{"compound": "Al2O3", "space_group": "C2/c", "method": "PBE0@PBE", "calculated band-gap energy [eV]": 7.2, "measured": "Al2O3 (phase not stated): band gap = 8.8 eV (direct)"}
{"compound": "ordered CdS0.5Se0.5", "space_group": "P3m1", "method": "GW (G0W0 from PBE)", "calculated band-gap energy [eV]": 1.4}
{"compound": "Sc2Te3", "system": "nanosheet, +1% uniaxial strain along a shortest lattice vector", "method": "HSE06", "calculated band-gap energy [eV]": 1.3}
{"compound": "MgGeTi2O6", "space_group": "R3", "method": "LDA", "calculated band-gap energy [eV]": 1.6}
{"compound": "griceite (LiF)", "system": "+1.6% uniaxial strain along [001], other dimensions held", "method": "HSE06@PBE", "calculated band-gap energy [eV]": 11.3, "measured": "unstrained LiF (Fm-3m): band gap = 14.2 eV"}
{"compound": "Mn2BaSb2", "space_group": "I4/mmm", "system": "+1.2% uniaxial strain along [110]", "method": "PBEsol", "remark": "not the ground state", "calculated band-gap energy [eV]": 0.0, "measured": "unstrained Mn2BaSb2 (tetragonal ThCr2Si2-type, I4/mmm): band gap = 0.41 eV (four-probe electrical resistivity)"}
{"compound": "ordered Hf0.5Zr0.5SnS4", "space_group": "C2/m", "system": "+1% uniaxial strain along [010], other dimensions held", "method": "HSE06@PBE", "remark": "doubtful: the step to a band edge, which was taken from another method's bands, may not hold here", "calculated band-gap energy [eV]": 1.1}
{"compound": "Zn2CdCa2O5", "space_group": "R3m", "method": "LDA", "calculated band-gap energy [eV]": 0.9}
{"compound": "RuB2", "space_group": "Pmmn", "system": "-2.4% uniaxial strain along [100], other dimensions held", "method": "PBEsol", "calculated band-gap energy [eV]": 0.0, "measured": "unstrained RuB2 (orthorhombic layered, puckered boron honeycomb, Pmmn): band gap = 0 eV (metallic, no gap)"}
{"compound": "GaAl7N8", "space_group": "Pmm2", "method": "HSE06", "calculated band-gap energy [eV]": 4.5}
{"compound": "Sn2S3Se", "space_group": "P3m1", "system": "at 2 GPa", "method": "GW (G0W0 from LDA)", "calculated band-gap energy [eV]": 0.8}
{"compound": "BiHgBa", "space_group": "P6_3/mmc", "system": "at 1 GPa", "method": "WC", "calculated band-gap energy [eV]": 0.0}
{"compound": "Na2H6SnSe6", "system": "nanosheet", "method": "HSE06@PBE", "calculated band-gap energy [eV]": 2.9}
{"compound": "ordered Ge0.75Si0.25O2", "space_group": "Immm", "method": "PBE", "calculated band-gap energy [eV]": 1.9}
{"compound": "ZrHf2GeO8", "space_group": "Cm", "method": "HSE06", "calculated band-gap energy [eV]": 4.1}
{"compound": "NbWMoSi6", "space_group": "Fmm2", "system": "+1.2% biaxial strain in the (001) plane", "method": "PBE", "calculated band-gap energy [eV]": 0.0}
{"compound": "ordered WS1.25Se0.75", "space_group": "P3m1", "system": "-3% biaxial strain in the (0001) plane, other dimensions held", "method": "PBE0", "calculated band-gap energy [eV]": 1.7}
{"compound": "Cr2MgO4", "space_group": "Fd-3m", "system": "at 5 GPa", "method": "HSE06", "calculated band-gap energy [eV]": 4.3, "measured": "Cr2MgO4 (Fd-3m): band gap = 3.1 eV (nanostructure)"}
{"compound": "PdCuNa4F8", "space_group": "P-1", "system": "+2.4% biaxial strain in the (001) plane, other dimensions held", "method": "r2SCAN", "remark": "doubtful", "calculated band-gap energy [eV]": 1.3}
{"compound": "SnSi3", "space_group": "P-4m2", "system": "+0.75% uniaxial strain along [110]", "method": "HSE06@PBE", "calculated band-gap energy [eV]": 0.7}
{"compound": "Al3Ru2Ti3", "space_group": "Pmm2", "system": "-1.6% uniaxial strain along [100]", "method": "PBEsol", "calculated band-gap energy [eV]": 0.0}
{"compound": "ScCl3", "space_group": "P6_3/m", "method": "PBEsol", "calculated band-gap energy [eV]": 3.1}
{"compound": "BeZnSTe", "space_group": "Cm", "system": "-1.6% biaxial strain in the (001) plane", "method": "HSE06@PBE", "calculated band-gap energy [eV]": 2.3}
{"compound": "GaLaO3", "space_group": "Imma", "method": "PBEsol", "calculated band-gap energy [eV]": 3.5, "measured": "GaLaO3 (Pnma): band gap = 4.4 eV"}
{"compound": "PtSSe", "system": "sheet, +2% biaxial strain in its plane", "method": "LDA+SOC", "calculated band-gap energy [eV]": 1.2}
{"compound": "WZrS2Te2", "space_group": "P-6m2", "method": "PBE", "calculated band-gap energy [eV]": 0.0}
{"compound": "GeC", "space_group": "P3m1", "method": "HSEsol", "calculated band-gap energy [eV]": 2.8}
{"compound": "ordered BaZr0.5Ti0.5O3", "space_group": "Fm-3m", "system": "at 10 GPa", "method": "HSE06", "calculated band-gap energy [eV]": 3.9, "measured": "BaZr0.5Ti0.5O3 (alloy, Pm-3m) at ambient pressure: band gap = 3.3 eV (diffuse reflectance)"}
{"compound": "Bi2Hg3S2Cl8", "space_group": "C2/m", "method": "HSE06@PBE", "calculated band-gap energy [eV]": 4.0, "measured": "optical gap = 3.26 eV (at an unstated temperature, by optical measurement)"}
{"compound": "MgF2", "space_group": "Imma", "system": "started as Imma", "method": "PBE", "calculated band-gap energy [eV]": 6.4, "measured": "MgF2 (P42/mnm): band gap = 12.4 eV (reflectance)"}
{"compound": "Pb2CGe", "space_group": "Cm", "system": "-1% biaxial strain in the (100) plane", "method": "r2SCAN", "calculated band-gap energy [eV]": 0.0}
{"compound": "ordered Mg0.5Cd0.25Zn0.25O", "space_group": "P4/mmm", "system": "-1% uniaxial strain along [110]", "method": "PBE", "calculated band-gap energy [eV]": 0.2}